Crystal; Space group; Case; Theory; Remark; Average volume per atom [Å^3/atom]; expt.
Au2Al; P-62m; -; rev-vdW-DF2; -; 16.7; -
rhombohedral ordered Ga₀.₇₅Al₀.₂₅As₀.₇₅Sb₀.₂₅; R3m; -; GFN1-xTB (tight binding); -; 24.6; -
rhombohedral NaLuBi₂O₆; R3; -; BLYP; -; 15.8; -
monoclinic Ag₂LiAsTe₂Se₂; C2; -; GGA-PBEsol; -; 26.9; -
TiZrInGa; P4mm; -; SevenNet-l3i5 (machine-learned potential); doubtful: it relaxed to a cell whose proportions differ from the given one's by over 8%; 19.1; -
RbBrF2; R-3m; -; GGA-PBEsol; -; 27.0; -
cubic Laves phase TiCr₂; -; -3% biaxial strain in the (001) plane; OFR2; -; 12.6; unstrained TiCr2 (P63/mmc): volume = 14.05 Å³/atom (diffraction)
orthorhombic Ti₃P₄; Pnma; -; r²SCAN; -; 16.3; -
Ga3AlP2Sb2; P3m1; -; r²SCAN; -; 24.4; -
RuRh2Ga3; P4/mmm; -; rSCAN; -; 13.5; -
CdGeP₂ chalcopyrite; -; -; TM; -; 22.2; volume = 22.15 Å³/atom (diffraction)
tetragonal LiCuC₂; P4/mmm; -; HSE; -; 14.1; -
tetragonal CaPt₃B; P4mm; -; HSE; -; 15.7; -
hexagonal Sc₃In; P6₃/mmc; -; OFR2; -; 22.8; volume = 23.13 Å³/atom (diffraction)
cubic Cu₄AlSn; F4̄3m; -; PET-MAD-S 1.6 (machine-learned potential); -; 13.9; -
RbAgH2I4; I222; -; r²SCAN; -; 34.9; -
orthorhombic Mg₃Pt₂Cu; Cmmm; -; r²SCAN; -; 15.4; -
cubic AgSF₆; Fm3̄m; -; GGA-PBEsol; -; 16.8; -
monoclinic ordered CaAl₀.₅In₁.₅O₄; Pm; -; GGA-PBEsol; -; 13.0; -
monoclinic Nb₅Ga; P2/m; +0.75% uniaxial strain along [100]; MACE-MPA-0 (machine-learned potential); -; 17.7; -
monoclinic Li₂PdO₃; C2/m; -; r2SCAN+D3(BJ)-ATM; -; 8.9; -
rhombohedral perovskite LaAlO₃; -; -1.5% biaxial strain in the (0001) plane; PBEsol+D3(BJ); -; 10.4; unstrained LaAlO3 (R-3c): volume = 10.85 Å³/atom (diffraction)
monoclinic TeSe₃O₁₂; P2; -; r²SCAN; -; 11.0; -
monoclinic AgBSe₂; C2/m; -; GAM; -; 23.0; -